formula & space group & theory & result & experimental value \\
\hline
rhombohedral Ga$_2$SrP$_2$ & R$\bar{3}$m & DFT-PBE & volume per atom 22.9 A^3/atom & - \\
tetragonal Sn$_2$InBr$_5$ & I4/mcm & DFT (r2SCAN) & conduction-band density of states effective mass 1.285 m0; smallest principal value of the conduction-band effective mass tensor 0.31 m0; vertical energy gap from the conduction band edge to the next band up 0.74 eV; hole density-of-states effective mass 4.647 m0; m$_h$* along the lightest direction 1.039 m0; effective hole mass m$_h$* along the direction of largest mass 1.619 m0 & - \\
rhombohedral TaNa$_3$SeS$_3$ & R3m & DFT (r2SCAN) & volume per atom 23.8 A^3/atom & - \\
BaZn & Pm-3m & r2SCAN, from the optical spectrum & free-carrier plasma frequency ω$_p$ 4.95 eV & - \\
tetragonal Bi$_5$Ca$_2$Sb & P4/mmm & DFT (r2SCAN) & theoretical band-gap energy 0.00 eV & - \\
rhombohedral PbGeO$_3$ & R$\bar{3}$ & hybrid DFT (HSE06) & formation energy -1.51 eV per atom & - \\
AgP8I & Pc & DFT (r2SCAN) & conduction-band density of states effective mass 0.42 m0; smallest principal value of the conduction-band effective mass tensor 0.14 m0; m*$_e$ along the heaviest axis 1.03 m0; vertical energy gap from the conduction band edge to the next band up 0.36 eV; hole density-of-states effective mass 1.32 m0; m$_h$* along the lightest direction 0.14 m0 & - \\
hexagonal Al$_2$MgC$_2$ & P6$_3$/mmc & DFT (r2SCAN) & dimensionless Fröhlich parameter α (electrons) 0.71; Fröhlich polaron binding energy for electrons 46.2 meV; Fröhlich coupling constant for holes 1.02; large hole polaron binding energy 66.6 meV; mode-averaged longitudinal polar-optical phonon energy 64 meV; ε$_∞$ (polaron model input) 7.52 & - \\
Cu2PtBr6 & R-3 & r2SCAN+D4 & theoretical direct band gap 0.96 eV & - \\
Li10AgN3 & P-6m2 & r2SCAN+rVV10 & net magnetization 0.00 μB per atom & - \\
tetragonal Ni$_2$KTe$_2$ & I4/mmm & DFT (r2SCAN) & formation energy -0.47 eV per atom & - \\
orthorhombic BiThO$_6$I & Pbca & r2SCAN+D4 & ε$_s$ 30.0 & - \\
tetragonal Hg$_2$SeBr$_2$ & I$\bar{4}$m2 & DFT (r2SCAN) & average electron effective mass 0.15 m0 & - \\
AlPO4 & C2221 & r2SCAN+D4 & volume per atom 13.9 A^3/atom & AlPO4 (P3121): volume 12.89 Å³/atom (diffraction) \\
K2Hg(SO3)2 & R-3m & DFT (r2SCAN) & formation energy -1.45 eV per atom & - \\
orthorhombic BiCaLi & Pnma & a fit to the RPA's screening (on r2SCAN's bands) & inverse screening length 1.13 Å⁻¹ & - \\
monoclinic GaAgCl$_5$ & C2 & r2SCAN+rVV10 & theoretical density 3.52 g/cc; energy relative to competing phases 15 meV/atom; E$_{coh}$ per atom 2.85 eV per atom; density of states at the Fermi energy 0.11 per eV per atom & - \\
rhombohedral MoNbLu$_2$C$_4$ & R$\bar{3}$m & DFT (r2SCAN) & formation energy -0.51 eV per atom & - \\
tetragonal InCoSc$_2$ & P4/mmm & DFT (r2SCAN) & formation energy -0.47 eV per atom & - \\
orthorhombic HgI$_4$ & C222 & r2SCAN+rVV10, from the optical spectrum & free-carrier plasma frequency ω$_p$ 3.88 eV & - \\
hexagonal Os$_2$RbO$_8$I & P6$_3$/mmc & r2SCAN+rVV10 & theoretical band-gap energy 1.44 eV & - \\
tetragonal Ga$_2$Th & I4$_1$/amd & DFT-PBEsol & room-temperature resistivity 28.8 μΩ-cm & - \\
orthorhombic LaSeCl & Pnma & r2SCAN, of the electrons alone, at long wavelengths & birefringence Δn 0.079; optical index n 2.518 & - \\
orthorhombic In$_2$LiSbO$_6$ & Pmn2$_1$ & DFT (r2SCAN) & net magnetization 0.00 μB per atom & - \\